Computed values

formula  symmetry  case  method  remark  result  lab value
cesium tetrachlorocuprate  #62  -  r2SCANh  -  bulk modulus B0 14 GPa  bulk modulus 15 GPa
LaSbS2Br2  #14  based on the r²SCAN-rVV10 crystal structure  r2SCAN0  -  calculated band gap 3.88 eV  -
nickel monoboride  #63  -  r2SCAN-L  -  unit cell dimension a 2.960 Å; b lattice parameter 7.330 Å; c-axis lattice parameter 2.967 Å  a = 2.925, b = 7.396, c = 2.966 Å (diffraction, on the paper's own axes)
In2Te3  Imm2  -  HSE  -  V/N 37.2 Å^3/atom  In2Te3 (F-43m): volume 35.18 Å³/atom (diffraction)
magnesium orthoborate  #58  -  HSE06+D3  -  V/N 9.0 Å^3/atom  volume 9.29 Å³/atom (diffraction)
spinel zinc manganite  -  -  revTPSS  in its own antiferromagnetic order  magnetization M 0.00 μ_B/atom  -
ferberite (iron tungstate)  -  -  GGA-PBE  -  E_form -1.77 eV atom⁻¹  formation enthalpy -274.1 kcal/mol (298 K)
hexagonal pentatitanium trisilicide  -  -  r2SCAN+D3  -  bulk modulus B0 154 GPa  bulk modulus 140 GPa (single crystal, Hill average of elastic constants measured by resonance)
olivine-type Tm2ZnS4  -  -  revPBE  -  E_form -1.67 eV atom⁻¹  -
chalcopyrite copper gallium sulfide  -  -  PBE0  -  maximum phonon frequency at Γ with the non-analytical term correction 399 cm⁻¹  -
Cs2SnI6  Fm-3m  -  r²SCAN  -  V/N 46.2 Å^3/atom  volume 43.67 Å³/atom (293 K, diffraction)
marcasite-type iron diselenide  #58  -  PBE0  -  bulk modulus B0 108 GPa  bulk modulus 121.6 GPa (marcasite type (ferroselite), single crystal, 298 K, second-order Birch-Murnaghan fit to 46 GPa, X-ray diffraction under pressure)